Simulation summary

Within r²SCAN, Ni9Pt2Co (P4/mmm) is found to have a magnetic moment of 0.8 μB/atom.
TiMg6Se8 (Fm-3m) was studied in HSE06+BSE, where its binding energy of the lowest direct exciton equals 0.421 eV, its energy of the lowest bright exciton equals 1.626 eV and its onset of strong absorption (10 per μm) equals 1.522 eV.
TlCaO3 (Pm-3m) was studied in r²SCAN, where its bulk modulus equals 122 GPa.
Within r²SCAN, Fe3Mn8Nb (P3m1) (on the lattice of NbMn8Ru3) (remark: doubtful) is found to have a density of states within about 0.4 eV of the Fermi level of 0.963 states/eV per atom, a spin polarisation near the Fermi level of 13.20 % and a largest spin moment on one atom of 3.067 μB.
Within r²SCAN, BiLaO2 (R-3m) is found to have a density of states within about 0.2 eV of the Fermi level of 0.142 states/eV per atom.
Within r²SCAN, HfMg2O4 (C2/m) is found to have a hole mass (harmonic mean over directions) of 0.925 m_e and a median energy of the optical transitions of 10.24 eV.
Within PET-OMat-S (machine-learned potential), pyrite-type SiO2 (Pa-3) is found to have a volume of 8 Å³/atom. Experimentally, SiO2 (P3221) has a volume of 12.55 Å³/atom (diffraction).
GaTa4GeC2 (P-6m2) was studied in r²SCAN, where its formation energy equals -0.6 eV/atom.
pyrite-type SiN2 (+2.4% biaxial strain in the (001) plane) was studied in SCAN+rVV10, where its energy relative to the unstrained cell equals 20.34 meV/atom and its mean in-plane stress, positive in tension equals 18.30 GPa.
ZnGeO3 ilmenite was studied in DD-RSH-CAM, where its computed band gap equals 5.8 eV.
Within r2SCAN+rVV10, Zn4AuAgNi6 (I4/mmm) is found to have a computed band gap of 0.0 eV.
Within r²SCAN, B27 TiSi (+1.2% shear strain between [001] and [100]) is found to have a computed band gap of 0.0 eV. As measured, unstrained TiSi (Pnma) has a band gap of 0 eV (metallic, no gap).